Calculated properties

According to r²SCAN, tetragonal RbN2 (I4/mmm) (+1.5% biaxial strain in the (100) plane) has a density of states within about 0.2 eV of the Fermi energy of 0.675 states/eV per atom, an avg. Fermi velocity vF of 3.228 10⁵ m/s, a strain energy per atom of 1.016 meV per atom and a ⟨σ∥⟩ (tension positive) of 0.581 GPa. At the PBE level, rhombohedral LiAsSe2 (R-3m) (remark: doubtful) shows a mh* (harmonic average over directions) of 0.331 m₀. At the PET-MAD-S 1.6 (machine-learned potential) level, orthorhombic In3GaAsSb3 (Amm2) (remark: without LO-TO splitting) shows an ω_max(Γ) of 206 cm^-1. At the r2SCAN+SOC level, trigonal Ti8Mo4CN3 (P-3m1) (at 4 GPa) shows a density of states within about 0.4 eV of the Fermi energy of 0.814 states/eV per atom. According to PBE, Ti6CP5 (P2/m) has a theoretical energy band gap of 0.0 eV. At the r²SCAN level, AlBNSb (R3m) shows a density of states within about 0.2 eV of the Fermi energy of 0.119 states/eV per atom. At the LDA level, monoclinic V2TaNbO8 (C2/m) (-1.5% biaxial strain in the (100) plane) shows a density of states within about 0.4 eV of the Fermi energy of 0.567 states/eV per atom, a spin polarisation near the Fermi level of 60.27 %, a maximum site-projected spin moment of 1.371 Bohr magnetons, a strain energy per atom of 3.677 meV per atom and a ⟨σ∥⟩ (tension positive) of -3.605 GPa. At the r²SCAN level, orthorhombic ordered Sn2.25Si0.75O4 (C222) (+3% biaxial strain in the (001) plane) (remark: doubtful) shows an electron band mass of 0.57 m₀. At the PBE+D3(BJ) level, Sr2OSe (R-3m) shows an electron band mass of 0.43 m₀. Experimentally, unstrained CuTlSe2 (I-42d) has a volume of 24.81 Å³/atom (diffraction). At the MACE-MPA-0 (machine-learned potential) level, chalcopyrite CuTlSe2 (-0.75% biaxial strain in the (001) plane) shows an average volume per atom of 26 A^3/atom. According to r²SCAN, InGaZnO4 (R3m) has a mh* (harmonic average over directions) of 1.168 m₀. According to PBE, SiGe5N8 (Pm) has an average volume per atom of 12 A^3/atom. According to LDA, Sb4S3Te3 (C2/m) (+2% biaxial strain in the (001) plane) has a strain energy per atom of 4.475 meV per atom and a ⟨σ∥⟩ (tension positive) of 1.230 GPa. At the LDA level, orthorhombic CuInSSe (I2_12_12_1) shows an a of 5.559 Å, a unit-cell edge length b of 5.575 Å, a c-axis lattice parameter of 11.23 Å, a volumetric mass density of 5.522 g cm⁻³, an average distance from each atom to its closest neighbor of 2.342 Å and a shortest center-to-vertex distance in the Se coordination polyhedron of 2.391 Å. Experiment gives NbO2 (I41/a) a volume of 11.72 Å³/atom (diffraction). At the r²SCAN level, rutile NbO2 shows an average volume per atom of 12 A^3/atom. When Si3N4 (P31c) is measured, the optical gap is 5.6 eV (powder, diffuse reflectance edge). According to HSE06@PBE, alpha-Si3N4 (P31c) has a theoretical energy band gap of 6.1 eV.